Calculations on In2TeSe2 [I41md] with r²SCAN+rVV10 yield a net spin moment of 0.0 μB/atom. With r²SCAN+rVV10, we obtain for BiInTe [No. 62] a net spin moment of 0.0 μB/atom. With r²SCAN, we obtain for MgO7TeV2 [No. 2] (remark: the magnetic order is undecided) a net spin moment of 0.2 μB/atom. Calculations on Al2MnNi [No. 123] with r²SCAN yield a net spin moment of 0.7 μB/atom. As measured, Ni0.5Mn0.5Al (alloy, Pm-3m) has a saturation moment per atom of 0.385 μB (4 K, vibrating sample magnetometry). Calculations on B3Mo7 [No. 186] with r²SCAN yield a net spin moment of 0.0 μB/atom. With rev-vdW-DF2, we obtain for S3Sn2 [No. 164] a net spin moment of 0.0 μB/atom. With PBEsol, we obtain for Ca2Ga7Pd [No. 115] a net spin moment of 0.0 μB/atom. With r²SCAN, we obtain for C3Nb2Ta [No. 12] a net spin moment of 0.0 μB/atom.